First-principles data

compound, symmetry, system, theory, remark, highest Γ-point phonon frequency [cm^-1], measured
intermetallic LaY, P-6m2, -, MACE-MPA-0 (machine-learned potential), without LO-TO splitting, 69, -
CGe3, P-4m2, -, DFT-LDA, without LO-TO splitting, 564, -
ordered Ga0.75Al0.25As, I-42m, -, r²SCAN, without LO-TO splitting, 362, -
FeNi6Al, P4/mmm, -, EAM (force field), without LO-TO splitting, 346, -
AgO8S2Y, Amm2, -, MACE-MPA-0 (machine-learned potential), without LO-TO splitting, 1106, -
intermetallic Fe4CoPtNi2, P4mm, -, PET-OMat-S (machine-learned potential), without LO-TO splitting, 247, -
2H-SiC, P63mc, +1% biaxial strain in the (11-20) plane, GFN1-xTB (tight binding), without LO-TO splitting, 689, "unstrained SiC (3-layer polytype, F-43m): highest zone-centre phonon 795 cm⁻¹ (Raman)"
Mg3As2 (trimagnesium diarsenide), P-3m1, constrained to the Mg3Sb2 lattice, GGA-PBEsol, without LO-TO splitting, 225, -
InGa3Se4, P3m1, -, SevenNet-l3i5+D3(BJ) (machine-learned potential), without LO-TO splitting, 279, -
barium titanium telluride (BaTiTe3), P63/mmc, -, SevenNet-0 (machine-learned potential), without LO-TO splitting, 130, -
zirconium hafnium oxide (Zr2HfO6), P-3m1, under an applied pressure of 10 GPa, MACE-MPA-0 (machine-learned potential), without LO-TO splitting, 658, -
PtS2 (platinum disulphide), P-3m1, under biaxial strain of -0.8% in the (0001) plane, DFT-LDA, without LO-TO splitting, 338, "PtS2 (P-3m1): highest zone-centre phonon 343 cm⁻¹ (film, Raman)"
wurtzite cadmium monosulfide, -, strained +4.5% in shear between [11-20] and [0001], GGA-PBE, without LO-TO splitting, 281, "CdS (F-43m): highest zone-centre phonon 246 cm⁻¹ (film, 4.1 nm, 100 K, in situ resonant Raman)"
ordered In0.5Ga0.5Se0.75Te0.25, P3m1, -, SevenNet-0+D3(BJ) (machine-learned potential), without LO-TO splitting, 247, -
rocksalt titanium(III) nitride, Fm-3m, "under uniaxial strain of +3% in the [001] direction, other dimensions fixed", GGA-PBEsol, without LO-TO splitting, 530, -
fluorite-type nickel disilicide, -, uniaxially strained by -3% along [110], PET-MAD-S 1.6 (machine-learned potential), without LO-TO splitting, 363, -